OFR2 predicts that kesterite-type CZTS has an E_form of -0.5 eV per atom. Measurements on it find a formation enthalpy of -0.6058 eV/atom.
vdW-DF2 gives calcite-type gallium borate a lattice parameter along the a axis of 4.690 Å and a c-axis length of 14.672 Å. In the lab, GaBO3 (R-3c) shows a = 4.566, c = 14.176 Å (single crystal, 100 K, single-crystal X-ray diffraction).
LDA predicts that Sc5 Sn3 (P6₃/mcm) has a lattice parameter along the a axis of 8.260 Å and a c-axis length of 5.938 Å. As measured, Sc5 Sn3 (P63/mcm) has a = 8.35, c = 6.055 Å (diffraction).
r²SCANh predicts that HoRh (Pm-3m) (remark: 4f moments left out) has a site-resolved spin magnetic moment of Rh of 0.00 Bohr magnetons.
r²SCAN+D4 predicts that chalcopyrite zinc tin arsenide has a shear modulus (isotropic average) of 36.0 GPa, an isotropic modulus of elasticity E of 91.0 GPa, a Poisson coefficient ν in the isotropic approximation of 0.264, a single-crystal elastic constant C11 of 95.2 GPa, a single-crystal elastic constant C12 of 48.6 GPa and a single-crystal elastic constant C13 of 48.2 GPa. In experiments on it, the Young's modulus is 97.7 GPa.
diffusion Monte Carlo gives orthorhombic calcium chloride (Pnnm) (lattice parameters and atomic positions from r2SCAN+rVV10) a cohesion energy of 4.26 eV per atom. As measured, it has a cohesive energy of 1217.4 kJ/mol (298 K, enthalpy of atomisation at 298.15 K).
LAK predicts that Rb1 Sb1 (P2₁2₁2₁) has a lattice parameter along the a axis of 7.312 Å, a lattice constant b of 7.559 Å and a c-axis length of 12.999 Å. Experiment gives Rb1 Sb1 (P212121) a = 7.315, b = 7.197, c = 12.815 Å (on the paper's own axes).
HSE06+D3 predicts that BaTi4O9 (Pmmn) has a computed VBM–CBM gap of 4.5 eV. Experimentally, it has a band gap of 3.7 eV.
PET-OMat (a learned potential that was trained on PBE), at its own relaxed structure and not DFT's predicts that vysotskite (PdS) (P42/m) has a volume per atom of 18 A^3/atom. As measured, it has a volume of 17.07 Å³/atom (diffraction).
revPBE gives Fe1 O4 Sb2 (P4₂/mbc) a NAC-corrected ω_max at Γ of 669 cm^-1.
LDA predicts that beta-NaFeO2-type lithium thioindate has a lattice parameter along the a axis of 6.810 Å, a lattice constant b of 7.912 Å and a c-axis length of 6.404 Å. Measurements on it find a = 6.874, b = 8.033, c = 6.462 Å (orthorhombic wurtzite-type (beta-NaFeO2 type), Pna21 setting, X-ray diffraction, on the paper's own axes).
HSE06 predicts that zircon-type ZrSiO₄ has a lattice parameter along the a axis of 6.615 Å and a c-axis length of 5.969 Å. Experiment gives it a = 6.621, c = 5.988 Å (diffraction).